Calculated properties

* cubic Y2CuGa in Fm-3m, #225: r²SCAN volume per atom 22.0 Å3/atom
* orthorhombic Ti3Fe5RuGe3 in Imm2, #44: BEEF-vdW volume per atom 12.5 Å3/atom
* rhombohedral AuInSn2 in R3m, #160: LDA volume per atom 25.1 Å3/atom
* orthorhombic Li6TaBiO8 in Fmm2, #42: r²SCAN volume per atom 9.8 Å3/atom
* Ruddlesden-Popper Sr2HfO4: HSE06 volume per atom 15.1 Å3/atom
* orthorhombic TaSi in Pnma, #62: r²SCAN volume per atom 15.2 Å3/atom
* monoclinic SrAl2O4 (strontium monoaluminate) in C2, #5: PBEsol volume per atom 13.8 Å3/atom; vs experiment: SrAl2O4 (P21): volume 13.71 Å³/atom (diffraction)
* monoclinic KNaPuCl6 in Cm, #8: PBEsol volume per atom 28.8 Å3/atom